Simulation summary

We ran MACE-MPA-0 (machine-learned potential) on the Mo-Zn compound MoZn4 (space group No. 229) and found that its bulk modulus is 65 GPa.
When Ca4Zn2SbAsBi2 (space group No. 8) is calculated with DFT (r2SCAN), the formation energy is -0.92 eV/atom.
We ran MACE-MPA-0 (machine-learned potential) on ZrPtPdAu (space group Pmmm) and found that its formation energy is -0.68 eV/atom.
When unstrained CuGeO3 (Pmma) is measured, the volume is 11.98 Å³/atom (diffraction). We ran r2SCAN+D3(BJ) on orthorhombic copper germanate (-0.5% uniaxial deformation along [010]) (remark: not the ground state) and found that its volume is 11.7 Å³/atom.
When Ti6AlSi (space group P-6m2) is calculated with OFR2, the density of states within about 0.2 eV of the Fermi level is 0.715 states/eV per atom.
When Ag2SnGeCl6 (space group No. 146) is calculated with DFT (r2SCAN) (remark: doubtful: two programs disagree under PBEsol), the hole mass (harmonic mean over directions) is 1.528 m_e.
When the Ta-Ti-Co compound Ta2TiCo9 (space group No. 164) (biaxial ε∥ = -3%, (0001) plane) is calculated with r2SCAN+SOC, the density of states within about 0.4 eV of the Fermi level is 0.848 states/eV per atom, the energy relative to the unstrained cell is 41.61 meV/atom and the mean in-plane stress, positive in tension is -20.61 GPa.
Experimentally, MnSe2 (Pa-3) has a volume of 22.02 Å³/atom (diffraction). We ran r2SCAN+rVV10 on 1T-manganese diselenide and found that its volume is 20.9 Å³/atom.
We ran CAM-B3LYP+SOC on InGa3Se4Te2 (space group No. 8) and found that its calculated smallest direct gap is 3.920 eV.
We ran PET-OMat-S (machine-learned potential) on GaAl2N3 (gallium aluminum nitride) (space group No. 9) and found that its volume is 11.0 Å³/atom.
When PbGeSi3 (space group No. 160) is calculated with r2SCAN+rVV10, the volume is 23.9 Å³/atom.
We ran PET-MAD-S 1.6 (machine-learned potential) on Mg4CdO5 (magnesium cadmium oxide) (space group No. 12) (remark: without LO-TO splitting) and found that its highest zone-center phonon is 592 cm-1.
We ran DFT-PBEsol on RbLiCd3O4 (rubidium lithium cadmium oxide) (space group No. 8) and found that its electron effective mass is 0.21 m_e.
When the Ti-Pt-In-Bi compound Ti2Pt2InBi (space group No. 122) is calculated with PET-MAD-S 1.6+D3(BJ) (machine-learned potential), the bulk modulus is 130 GPa.
We ran PET-MAD-S 1.6 (machine-learned potential) on Al4SiGe3P4 (space group No. 8) and found that its formation energy is -0.42 eV/atom.
We ran DFT (r2SCAN) on Ag2CdSnBr6 (silver cadmium tin bromide) (space group No. 146) (remark: without LO-TO splitting) and found that its highest zone-center phonon is 153 cm-1.
When ZnLaRu2Ge2 (zinc lanthanum ruthenium germanide) (space group No. 99) is calculated with rev-vdW-DF2, the volume is 19.4 Å³/atom.
We ran MS-B86bl on CsNaTe (space group P-6m2) and found that its volume is 46.1 Å³/atom.
We ran DFT-PBEsol on ScGaF6 (scandium gallium fluoride) (space group No. 225) (in the ScAlF6 lattice) and found that its calculated smallest direct gap is 7.272 eV.
When the Zr-Ir-Cu-In compound ZrIrCuIn (space group No. 216) is calculated with DFT-PBEsol (remark: without LO-TO splitting), the highest zone-center phonon is 189 cm-1.
We ran r2SCAN+D3(BJ) on BaBi2O4 (barium bismuth oxide) (space group No. 12) (P = 3 GPa) and found that its volume is 17.5 Å³/atom.
When Al5P2As3 (space group No. 119) is calculated with MACE-MPA-0 (machine-learned potential), the formation energy is -0.54 eV/atom.
We ran hybrid DFT (HSE06) on magnesium cyanamide (MgCN2) (space group No. 166) (+0.5% uniaxial deformation along [0001]) and found that its mean transverse strain is -0.147 %.
When InAl3Sb4 (indium aluminum antimonide) (space group No. 25) is calculated with SevenNet-l3i5 (machine-learned potential), the volume is 31.7 Å³/atom.
When FrLi3S2 (space group P-3m1) (+1% biaxial strain in the (10-10) plane) is calculated with DFT (LDA), the calculated band gap is 2.32 eV.
Measurements on V3Al (Pm-3n) find a = 4.83 Å (X-ray powder diffraction). We ran DFT-PBEsol on V3Al (space group Pm-3n) and found that its lattice constant a is 4.752 Å, its density is 5.565 g/cm³, its mean distance to the nearest neighbour is 2.446 Å, its shortest distance from V to its first shell of neighbours is 2.376 Å and its longest distance from V to its first shell of neighbours is 2.910 Å.
We ran DFT-PBEsol on La2Sc3P4As (space group No. 44) (biaxial ε∥ = +1.6%, (010) plane) and found that its volume is 22.5 Å³/atom.
We ran hybrid DFT (HSE06) on LaO2 (lanthanum oxide) (space group No. 12) and found that its calculated band gap is 5.31 eV.
We ran HSE12s on the Ru-Cu-Ti compound RuCuTi2 (space group No. 225) and found that its density of states within about 0.2 eV of the Fermi level is 0.498 states/eV per atom and its mean Fermi velocity is 4.109 10⁵ m/s.
When the Ba-Sr-Mg-Cu compound BaSrMg4Cu4 (space group No. 65) is calculated with AM05 (remark: doubtful: it includes the strain energy of another functional's geometry), the formation energy is 0.01 eV/atom.
We ran PET-MAD-S 1.6 (machine-learned potential) on BaRa3Pd2O6 (barium radium palladium oxide) (space group No. 5) and found that its shear modulus (Hill average) is 41.61 GPa, its Young's modulus (Hill average) is 107.7 GPa, its highest zone-centre vibration of the computed cell is 524.5 cm⁻¹, its Poisson's ratio (Hill average) is 0.294, its longitudinal speed of sound in a polycrystal is 4.102 km/s and its transverse speed of sound in a polycrystal is 2.217 km/s.
We ran PET-OMAD-S+D3(BJ) (machine-learned potential) on SrAg2S2 (strontium silver sulfide) (space group No. 139) and found that its volume is 19.5 Å³/atom.